{"formula": "tetragonal Sc4Pd intermetallic", "sg": "I4/mmm, no. 139", "xc": "r²SCAN+rVV10", "largest site-resolved magnetic moment [μ_B]": 0.67, "net magnetization [T]": 0.00, "magnitude of the spin polarization at the Fermi level [%]": 0.00, "E(lowest non-FM order) − E(FM) [meV per magnetic atom]": -4}
{"formula": "orthorhombic LaGd4Y3O8Te2F4", "sg": "Amm2, no. 38", "xc": "r²SCAN", "remark": "the magnetic order is undecided", "largest site-resolved magnetic moment [μ_B]": 6.86, "net magnetization [T]": 0.00, "E(lowest non-FM order) − E(FM) [meV per magnetic atom]": -3}
{"formula": "tetragonal CaFe2Co2 intermetallic", "sg": "I4/mmm, no. 139", "xc": "r²SCAN", "largest site-resolved magnetic moment [μ_B]": 2.91, "net magnetization [T]": 1.29, "magnitude of the spin polarization at the Fermi level [%]": 26, "E(lowest non-FM order) − E(FM) [meV per magnetic atom]": 24.4}
{"formula": "AlB2-type MnB2", "sg": "P6/mmm, no. 191", "expt.": "ordered moment = 2.6 μB (for Mn, 77 K), saturation moment per atom = 0.19 μB (per Mn atom, corrected for Mn3B4 impurity)", "xc": "r²SCAN", "largest site-resolved magnetic moment [μ_B]": 2.92, "net magnetization [T]": 0.00, "magnitude of the spin polarization at the Fermi level [%]": 0.00, "E(lowest non-FM order) − E(FM) [meV per magnetic atom]": -209}
{"formula": "trigonal magnesium titanium sulfide MgTi4S7", "sg": "P-3m1, no. 164", "xc": "r²SCAN+rVV10", "remark": "the magnetic order is undecided", "largest site-resolved magnetic moment [μ_B]": 0.70, "net magnetization [T]": 0.00, "magnitude of the spin polarization at the Fermi level [%]": 0.00, "E(lowest non-FM order) − E(FM) [meV per magnetic atom]": -3}
{"formula": "V4Mo2O15", "sg": "C2/m", "xc": "r²SCAN+U", "largest site-resolved magnetic moment [μ_B]": 0.22, "net magnetization [T]": 0.00, "magnitude of the spin polarization at the Fermi level [%]": 0.00, "E(lowest non-FM order) − E(FM) [meV per magnetic atom]": -11}
{"formula": "FeAl", "sg": "P213", "expt.": "FeAl (Pm-3m): ordered moment = 0 μB (for Fe)", "xc": "revTPSS", "largest site-resolved magnetic moment [μ_B]": 1.97, "net magnetization [T]": 0.86, "magnitude of the spin polarization at the Fermi level [%]": 38, "E(lowest non-FM order) − E(FM) [meV per magnetic atom]": 37}
{"formula": "orthorhombic VB2O4", "sg": "Pbcn, no. 60", "xc": "r²SCAN+U", "largest site-resolved magnetic moment [μ_B]": 2.27, "net magnetization [T]": 0.00, "E(lowest non-FM order) − E(FM) [meV per magnetic atom]": -7}
{"formula": "TbCuO3", "sg": "Pnma", "xc": "r²SCAN+U", "remark": "4f moments left out", "largest site-resolved magnetic moment [μ_B]": 0.84, "net magnetization [T]": 0.00}
{"formula": "tetragonal magnesium titanium oxide MgTi2O4", "sg": "P4_1, no. 76", "xc": "r²SCAN+U", "largest site-resolved magnetic moment [μ_B]": 0.67, "net magnetization [T]": 0.00, "E(lowest non-FM order) − E(FM) [meV per magnetic atom]": -3}
{"formula": "Sc3FeCo8Al4", "sg": "I4/mmm", "xc": "GGA-PBEsol", "largest site-resolved magnetic moment [μ_B]": 2.63, "net magnetization [T]": 0.29, "magnitude of the spin polarization at the Fermi level [%]": 96, "E(lowest non-FM order) − E(FM) [meV per magnetic atom]": 59}
{"formula": "hexagonal Pa2Fe3Co intermetallic", "sg": "P6_3/mmc, no. 194", "xc": "r²SCAN", "largest site-resolved magnetic moment [μ_B]": 2.43, "net magnetization [T]": 0.74, "magnitude of the spin polarization at the Fermi level [%]": 32, "E(lowest non-FM order) − E(FM) [meV per magnetic atom]": 11}
{"formula": "triclinic calcium cobalt oxide CaCo5O10", "sg": "P1, no. 1", "xc": "r²SCAN+U", "largest site-resolved magnetic moment [μ_B]": 1.00, "net magnetization [T]": 0.14, "E(lowest non-FM order) − E(FM) [meV per magnetic atom]": -6}
{"formula": "orthorhombic manganese nickel aluminum boride Mn2NiAl2B2", "sg": "Cmmm, no. 65", "xc": "r²SCAN", "largest site-resolved magnetic moment [μ_B]": 2.34, "net magnetization [T]": 0.00, "magnitude of the spin polarization at the Fermi level [%]": 0.00, "E(lowest non-FM order) − E(FM) [meV per magnetic atom]": -123}
{"formula": "Fe2Ga", "sg": "Cmmm", "xc": "r²SCAN", "largest site-resolved magnetic moment [μ_B]": 2.79, "net magnetization [T]": 1.59, "magnitude of the spin polarization at the Fermi level [%]": 26, "E(lowest non-FM order) − E(FM) [meV per magnetic atom]": 54}
{"formula": "CaMnSiS4", "sg": "I222", "xc": "r²SCAN", "largest site-resolved magnetic moment [μ_B]": 4.20, "net magnetization [T]": 0.00, "E(lowest non-FM order) − E(FM) [meV per magnetic atom]": -22}